Computed values

PET-OMat-S (machine-learned potential) run on PdPb2 (space group I4/mcm, #140), -3% uniaxial strain parallel to [001] finished: V/N = 24.4 Å³/atom [experiment: unstrained PdPb2 (I4/mcm): volume 22.95 Å³/atom (diffraction)]